DFT results

1. ordered W0.5Mo0.5SiC2 in P3m1, P3m1 order with 40% unlike pairs: WC density of electronic states g(E) within roughly 0.4 eV on either side of the Fermi level 0.415 states/eV per atom
2. NiAgSnSb in Pmn21: DFT-LDA (remark: doubtful: it includes the strain energy of another functional's geometry) formation enthalpy 0.1 eV/atom
3. ordered ZnS0.5Se0.25Te0.25 in Pmm2, -3% biaxial strain in the (010) plane, other dimensions held: DFT (PBEsol) (remark: doubtful) static dielectric constant 10
4. ordered In0.5Ga0.5N in P-4m2, +1% uniaxial strain along [110]: DFT (PBE) (remark: doubtful: the gap is so narrow that the bands may be crossed or inverted) theoretical band gap Eg 0.1 eV [expt.: In0.5Ga0.5N (alloy, wurtzite, P63mc): band gap 1.75 eV (film, 295 K, optical absorption)]
5. copper(I) iodide, isolated sheet: DFT (PBE) ionization energy 4.8 eV
6. ordered CoGe0.25Si0.75 in R3, +2% uniaxial strain along [11-20]: DFT (PBEsol) V/N 11 A^3/atom
7. rock-salt vanadium nitride in Fm-3m: DFT-LDA V/N 8 A^3/atom [expt.: volume 8.79 Å³/atom (diffraction)]
8. Ag2GaVTe4 in I-4: SevenNet-0 (machine-learned potential) V/N 31 A^3/atom
9. C15 ZrMo2 in Fd-3m, +1.6% biaxial strain in the (001) plane, other dimensions held: DFT (r2SCAN) min. optical phonon freq. at Γ (imag. as negative) 161.0 cm-1
10. ordered W0.5Mo0.5N in Pmma: DFT-LDA density of electronic states g(E) within roughly 0.2 eV on either side of the Fermi level 0.438 states/eV per atom
11. ZrTi4N5 in Immm, +1% biaxial strain in the (001) plane: DFT (r2SCAN) density of electronic states g(E) within roughly 0.2 eV on either side of the Fermi level 0.426 states/eV per atom, total energy per atom referenced to zero strain 3.323 meV/atom, half-trace of the in-plane stress tensor (compression negative) 5.565 GPa
12. δ-tungsten mononitride in P-6m2, at 8 GPa: DFT (PBE) density of electronic states g(E) within roughly 0.2 eV on either side of the Fermi level 0.500 states/eV per atom, average band velocity magnitude at EF 7.239 10⁵ m/s
13. calcium hexaboride in Pm-3m, on the lattice of LaB6: DFT (r2SCAN) bulk modulus 149 GPa [expt.: unstrained CaB6 (Pm-3m): bulk modulus 170 GPa (powder, synchrotron XRD in a diamond anvil cell at room temperature)]
14. Ru4GeSi3 in R3: GW (G₀W₀@PBE) (remark: doubtful: the step to a band edge, which was taken from another method's bands, may not hold here) theoretical lowest direct band-gap energy E_dir 0.520 eV
15. ordered PbZr0.5Ti0.5O3 in Fm-3m: DFT (PBEsol) (remark: doubtful) electron band mass 0.71 m_0
16. ordered GaP0.75As0.25 in Cm, +1.5% uniaxial strain along [010]: GFN1-xTB (tight binding) V/N 23 A^3/atom
17. In2AlSbAs2 in Imm2: DFT (PBE) calculated density 4.935 g/cc, mean nearest-neighbour distance 2.635 Å, cell parameter a 4.356 Å, b 4.390 Å, unit-cell edge length c 18.59 Å, ⟨d⟩ from the Sb site to its 4 NNs 2.748 Å
18. aluminum nitride, +0.8% biaxial strain in the (10-10) plane: CHGNet 0.3.0+D3(BJ) (machine-learned potential) V/N 10 A^3/atom [expt.: unstrained AlN (P63mc): volume 10.43 Å³/atom (diffraction)]
19. Ag2CdTl in Pmm2: PET-MAD-S 1.6 (machine-learned potential) V/N 21 A^3/atom
20. PdNiGaAg in Cm: SevenNet-l3i5 (machine-learned potential) V/N 15 A^3/atom
21. ordered In0.5Ga0.5S0.25Se0.75, isolated sheet, +2.4% biaxial strain in its plane: HSE06@PBE theoretical lowest direct band-gap energy E_dir 1.994 eV
22. ordered Sc0.5In0.5N in R-3m, +1.5% uniaxial strain along [0001]: optB88-vdW theoretical lowest direct band-gap energy E_dir 2.179 eV
23. rhombohedral germanium telluride, +1.6% biaxial strain in the (11-20) plane, other dimensions held: DFT (PBEsol) min. optical phonon freq. at Γ (imag. as negative) 78.40 cm-1
24. KBiZr2O6 in Pmm2, at 10 GPa: DFT (PBE) V/N 14 A^3/atom